Calculated properties

When BAs (F-43m) at ambient pressure is measured, the volume is 13.63 Å³/atom (diffraction). cubic BAs (pressure: 3 GPa) was studied in AM05, where its volume equals 13.3 Å³/atom. When unstrained WSi2 (I4/mmm) is measured, the volume is 13.48 Å³/atom (diffraction). hexagonal WSi2 (+1.6% axial strain in the [11-20] direction) was studied in SCAN, where its volume equals 13.3 Å³/atom. Within DFT (PBEsol), Nd2PSb (P4/mmm) (remark: not the ground state) is found to have a volume of 27.8 Å³/atom. Experimentally, Cu3 Sn1 (Cmcm) has a volume of 14.28 Å³/atom (293 K, diffraction). Within r²SCAN+SOC, Cu3 Sn1 (P63/mmc) is found to have a volume of 14.1 Å³/atom. Ga5P4Sb (R3m) (at 3 GPa) was studied in PET-MAD-S 1.6 (machine-learned potential), where its volume equals 21.0 Å³/atom. As2 Ga1 In5 P4 (P3m1) was studied in DFT (r2SCAN), where its volume equals 25.7 Å³/atom. Experimentally, Au1 Ge1 La1 (P63mc) has a volume of 23.45 Å³/atom (diffraction). Within PET-OMat-S (machine-learned potential), Au1 Ge1 La1 (P-6m2) is found to have a volume of 24.3 Å³/atom. Within SevenNet-0+D3(BJ) (machine-learned potential), Hf1 S3 Se5 Sn3 (P3m1) (+0.5% axial strain in the [11-20] direction) is found to have a volume of 23.8 Å³/atom. Experimentally, CuAlO2 (P63/mmc) has a volume of 9.99 Å³/atom (diffraction). Within rigid-ion Morse (force field), 2H-CuAlO2 (P63/mmc) is found to have a volume of 9.8 Å³/atom. Within r²SCAN-L, AuGeBi (P3m1) is found to have a volume of 24.0 Å³/atom. Within hybrid DFT (HSE06), AuGaSe2 (P-4m2) is found to have a volume of 24.7 Å³/atom. Hf1 In2 Tl1 (I-4m2) was studied in DFT (PBEsol), where its volume equals 22.1 Å³/atom.